Calculated properties

## ordered Ge0.5Si2.5N4 in R-3m, #166, under 1.5 GPa pressure
DFT (PBE) results
cell length a: 5.551 Å
unit cell dimension c: 13.66 Å
ρ_calc: 4.441 g/cm3
⟨dNN⟩: 1.824 Å
shortest N nearest-neighbour distance: 1.784 Å
longest N bond length in the first coordination shell: 1.962 Å

## HfSnS2Se2 in P3m1, #156
PBE+D3(BJ) results
cell length a: 3.706 Å
unit cell dimension c: 11.89 Å
ρ_calc: 6.095 g/cm3
⟨dNN⟩: 2.610 Å
shortest S nearest-neighbour distance: 2.546 Å
longest S bond length in the first coordination shell: 2.598 Å

## GaBNAs in P-6m2, #187, under 1.5 GPa pressure
r2SCAN+D3(BJ) results
cell length a: 3.257 Å
unit cell dimension c: 7.131 Å
ρ_calc: 4.294 g/cm3
⟨dNN⟩: 1.881 Å
shortest B nearest-neighbour distance: 1.881 Å
longest B bond length in the first coordination shell: 1.881 Å

## Ag3Cu3N2 in P-4m2, +0.75% uniaxial strain along [110]
DFT (PBE) results
cell length a: 4.096 Å
unit cell dimension c: 8.153 Å
ρ_calc: 6.582 g/cm3
⟨dNN⟩: 2.008 Å
shortest Cu nearest-neighbour distance: 1.897 Å
longest Cu bond length in the first coordination shell: 2.048 Å

## Ca3SeTe2 in P-6m2, #187
DFT (PBEsol) results
cell length a: 4.273 Å
unit cell dimension c: 11.17 Å
ρ_calc: 4.271 g/cm3
⟨dNN⟩: 3.071 Å

## PdHfO3 (palladium hafnium oxide) in R-3, #148
DFT (PBE) results
cell length a: 5.490 Å
unit cell dimension c: 14.78 Å
ρ_calc: 8.595 g/cm3
⟨dNN⟩: 2.085 Å
shortest Hf nearest-neighbour distance: 2.041 Å
longest Hf bond length in the first coordination shell: 2.188 Å

## NbSiC2 in P3m1, +1.5% uniaxial strain along [1-100]
DFT (PBEsol) results
cell length a: 3.221 Å
unit cell dimension c: 16.44 Å
ρ_calc: 4.935 g/cm3
⟨dNN⟩: 1.957 Å
shortest Nb nearest-neighbour distance: 2.036 Å
longest Nb bond length in the first coordination shell: 2.159 Å

## HfSiO4 in Ima2, at 3 GPa
DFT (r2SCAN) results
cell length a: 5.588 Å
unit-cell parameter b: 10.22 Å
unit cell dimension c: 7.771 Å
ρ_calc: 4.048 g/cm3
⟨dNN⟩: 1.712 Å
average distance from the Hf site to its 4 nearest neighbors: 1.915 Å
experiment: HfSiO4 (hafnon, I41/amd) at ambient pressure: density = 6.97 g/cm³ (calculated from X-ray cell, synthetic)

## PdNiSi2 (palladium nickel silicide) in P21/m, #11, (001) plane strained biaxially by +1.5%
DFT (PBEsol) results
cell length a: 8.016 Å
unit-cell parameter b: 3.452 Å
unit cell dimension c: 7.851 Å
ρ_calc: 6.795 g/cm3
⟨dNN⟩: 2.349 Å
shortest Si nearest-neighbour distance: 2.321 Å

## Ge4S2SeTe in Pm, #6, Pm ordering, 67% unlike pairs
rev-vdW-DF2 results
cell length a: 4.422 Å
unit-cell parameter b: 3.875 Å
unit cell dimension c: 10.95 Å
ρ_calc: 4.966 g/cm3
⟨dNN⟩: 2.507 Å

## NbVO5 (niobium vanadium oxide) in Cm, #8, (001) plane strained biaxially by -1.5%
DFT (PBEsol) results
cell length a: 12.09 Å
unit-cell parameter b: 3.644 Å
unit cell dimension c: 4.070 Å
ρ_calc: 4.145 g/cm3
⟨dNN⟩: 1.753 Å
shortest O nearest-neighbour distance: 1.587 Å

## LiMnAlF6 in P321
PBE+U results
cell length a: 8.607 Å
unit cell dimension c: 4.772 Å

## monoclinic zirconium molybdate in C2/c, #15, (010) plane strained biaxially by +1.5%
DFT (PBE) results
cell length a: 11.61 Å
unit-cell parameter b: 7.941 Å
unit cell dimension c: 7.670 Å
ρ_calc: 4.574 g/cm3
⟨dNN⟩: 1.839 Å
shortest O nearest-neighbour distance: 1.683 Å
experiment: ZrMo2O8 (C2/c): a = 11.424, b = 7.93, c = 7.461 Å (single crystal, 293 K, single-crystal X-ray diffraction, on the paper's own axes); unstrained ZrMo2O8 (monoclinic, C2/c): density = 4.771 g/cm³ (powder, X-ray density, X-ray diffraction)

## ordered Sn0.2Si0.8C in P3m1, #156
DFT (PBE) results
cell length a: 3.194 Å
unit cell dimension c: 13.14 Å
ρ_calc: 4.165 g/cm3
⟨dNN⟩: 1.910 Å
shortest C nearest-neighbour distance: 1.850 Å
longest C bond length in the first coordination shell: 2.065 Å

## Au2CuSn3 in P63/mcm, +3% biaxial strain in the (0001) plane
DFT (PBEsol) results
cell length a: 7.587 Å
unit cell dimension c: 5.308 Å
ρ_calc: 10.21 g/cm3
⟨dNN⟩: 2.690 Å
strain along the (0001) plane normal: -1.572 %

## ordered PbSe0.5Te0.5 in R-3m, #166
DFT (PBE) results
cell length a: 4.511 Å
unit cell dimension c: 22.10 Å
ρ_calc: 7.945 g/cm3
⟨dNN⟩: 3.157 Å

## Au2P3 (gold phosphide) in C2/m, #12, -0.8% uniaxial strain parallel to [010]
DFT (PBEsol) results
cell length a: 5.856 Å
unit-cell parameter b: 14.42 Å
unit cell dimension c: 4.701 Å
ρ_calc: 8.633 g/cm3
⟨dNN⟩: 2.260 Å
shortest Au nearest-neighbour distance: 2.337 Å
experiment: Au2P3 (C2/m): a = 5.863, b = 14.439, c = 4.674 Å (X-ray diffraction, on the paper's own axes)

## ScYAl2O6 in R32, at 1.5 GPa
DFT (PBEsol) results
cell length a: 5.181 Å
unit cell dimension c: 12.49 Å
ρ_calc: 4.871 g/cm3
⟨dNN⟩: 1.926 Å
shortest Al nearest-neighbour distance: 1.862 Å
longest Al bond length in the first coordination shell: 1.901 Å

## intermetallic CaTi2Pb2 in P4/nmm, #129
DFT (PBEsol) results
cell length a: 4.438 Å
unit cell dimension c: 12.78 Å
ρ_calc: 7.261 g/cm3
⟨dNN⟩: 2.910 Å

## ordered In0.5Al0.5P in P3m1, #156
DFT (PBEsol) results
cell length a: 4.009 Å
unit cell dimension c: 19.68 Å
ρ_calc: 3.705 g/cm3
⟨dNN⟩: 2.427 Å
shortest In nearest-neighbour distance: 2.496 Å
longest In bond length in the first coordination shell: 2.546 Å

## FePdSi4 (iron palladium silicide) in R-3m, #166, (0001) plane strained biaxially by -1.5%
DFT (r2SCAN) results
cell length a: 3.693 Å
unit cell dimension c: 21.17 Å
ρ_calc: 5.470 g/cm3
⟨dNN⟩: 2.296 Å
shortest Si nearest-neighbour distance: 2.230 Å
longest Si bond length in the first coordination shell: 2.728 Å

## TiTaRuAl in Pmmm
DFT (PBEsol) results
cell length a: 3.243 Å
unit-cell parameter b: 4.266 Å
unit cell dimension c: 4.377 Å
ρ_calc: 9.784 g/cm3
⟨dNN⟩: 2.680 Å

## ordered Sc0.5Al0.5N in P4/mmm, #123
DFT (PBEsol) results
cell length a: 3.035 Å
unit cell dimension c: 4.311 Å
ρ_calc: 4.180 g/cm3
⟨dNN⟩: 2.146 Å
shortest Al nearest-neighbour distance: 2.146 Å
longest Al bond length in the first coordination shell: 2.155 Å

## NbSi3C4 in P3m1, #156
DFT (PBEsol) results
cell length a: 3.131 Å
unit cell dimension c: 10.61 Å
ρ_calc: 4.151 g/cm3
⟨dNN⟩: 1.919 Å

## ordered In0.8Al0.2As in R3m, #160
DFT (PBE) results
cell length a: 4.312 Å
unit cell dimension c: 52.80 Å
ρ_calc: 5.044 g/cm3
⟨dNN⟩: 2.614 Å

## orthorhombic tridymite (silica) in C2221, #20, -0.75% uniaxial strain parallel to [100]
DFT (PBE) results
cell length a: 4.989 Å
unit-cell parameter b: 8.914 Å
unit cell dimension c: 8.373 Å
ρ_calc: 2.143 g/cm3
⟨dNN⟩: 1.631 Å
shortest Si nearest-neighbour distance: 1.625 Å
experiment: SiO2 (C2221): a = 5.034, b = 8.755, c = 8.212 Å (diffraction, on the paper's own axes); unstrained SiO2 (α-tridymite, C2221): density = 2.26 g/cm³ (natural mineral)

## alpha-NiS in P63/mmc, +1.2% biaxial strain in the (11-20) plane
DFT (PBEsol) results
cell length a: 3.423 Å
unit cell dimension c: 5.139 Å
ρ_calc: 5.863 g/cm3
⟨dNN⟩: 2.335 Å
shortest S nearest-neighbour distance: 2.335 Å
longest S bond length in the first coordination shell: 2.368 Å
experiment: unstrained NiS (NiAs type, P63/mmc): a = 3.439, c = 5.348 Å (form stable above 485 C), density = 5.5 g/cm³

## TiVO4 (titanium vanadium oxide) in P21/m, #11, -1% uniaxial strain parallel to [010]
DFT (PBEsol) results
cell length a: 5.787 Å
unit-cell parameter b: 3.633 Å
unit cell dimension c: 9.029 Å
ρ_calc: 2.849 g/cm3
⟨dNN⟩: 1.784 Å
shortest O nearest-neighbour distance: 1.694 Å

## hcp copper, (11-20) plane strained biaxially by +2%
DFT (PBEsol) results
cell length a: 2.536 Å
unit cell dimension c: 4.219 Å
ρ_calc: 9.140 g/cm3
⟨dNN⟩: 2.471 Å
shortest Cu nearest-neighbour distance: 2.471 Å
longest Cu bond length in the first coordination shell: 2.566 Å
experiment: unstrained Cu (cubic, Fm-3m): density = 8.96 g/cm³ (298 K)

## Gd4Ni3C5 (gadolinium nickel carbide) in C2/m, #12
PBE+U results
cell length a: 11.47 Å
unit-cell parameter b: 3.722 Å
unit cell dimension c: 9.348 Å
angle between the a and c axes of the conventional cell: 113.5 degrees

## monoclinic cobalt monogermanide, (001) plane strained biaxially by +1.2%
DFT (PBEsol) results
cell length a: 11.67 Å
unit-cell parameter b: 3.757 Å
unit cell dimension c: 4.829 Å
ρ_calc: 8.379 g/cm3
⟨dNN⟩: 2.379 Å
shortest Ge nearest-neighbour distance: 2.366 Å
experiment: CoGe (C2/m): a = 11.65, b = 3.807, c = 4.945 Å (on the paper's own axes); unstrained CoGe (Ni3Sn4 type, C2/m): density = 8.24 g/cm³ (pycnometric)

## Ca3Mn2O7 (calcium manganese oxide) in Cmc21, #36, +3% uniaxial strain parallel to [001]
DFT (r2SCAN) results
cell length a: 19.24 Å
unit-cell parameter b: 5.201 Å
unit cell dimension c: 5.411 Å
ρ_calc: 4.196 g/cm3
⟨dNN⟩: 2.002 Å
shortest Mn nearest-neighbour distance: 1.885 Å
experiment: Ca3Mn2O7 (Cmc21): a = 19.418, b = 5.242, c = 5.235 Å (298 K, diffraction, on the paper's own axes)